{"formula": "cubic ZrPt3", "case": "biaxially strained by +1.5% in the (001) plane", "xc": "DFT (r2SCAN)", "cell volume per atom [Å3/atom]": 17, "measured": "unstrained ZrPt3 (Pm-3m): volume = 15.88 Å³/atom (diffraction)"}